DFT results

GGA-PBEsol predicts that In4Hf2SnO12 [P1] has a volume of 12 Å³ per atom.

GGA-PBEsol predicts that monoclinic Al$_{2}$TaC$_{2}$ [C2/m, no. 12] (ordered variant in C2/m) has a volume of 12 Å³ per atom.

MACE-MPA-0 (machine-learned potential) gives K2OsO2F4 [C2/m] a volume of 17 Å³ per atom.

GGA-PBEsol gives PdNiInSb [P4mm] a volume of 18 Å³ per atom.

MS1 gives rhombohedral LiNdSe$_{2}$ [R$\bar{3}$m, no. 166] a volume of 25 Å³ per atom.

GGA-PBEsol predicts that tetragonal NbO [P4/nmm, no. 129] has a volume of 11 Å³ per atom. As measured, NbO (Pm-3m) has a volume of 12.44 Å³/atom (diffraction).

SCC-DFTB (tight binding) gives 3C-Ag (ε$_{biax}$ = +0.75% in the (111) plane) a volume of 19 Å³ per atom. As measured, unstrained Ag (Fm-3m) has a volume of 16.87 Å³/atom (diffraction).

PET-OMat-S (machine-learned potential) predicts that cubic NbRuCoAl [F$\bar{4}$3m, no. 216] has a volume of 14 Å³ per atom.